At the PBE+D3(BJ) level, ScBN2 (R3) shows a calculated bandgap of 0.61 eV.
At the LDA level, a sheet of SnSTe (remark: doubtful) shows a WF of 5.26 eV.
According to PBE+D3(BJ), CuCl2 (P-3m1) has an average volume per atom of 19.6 Å^3/atom. In the lab, CuCl2 (C2/m) shows a volume of 21.92 Å³/atom (diffraction).
According to PBEsol+D3, InGa3NAs3 (Pmm2) has a calculated bandgap of 0.00 eV.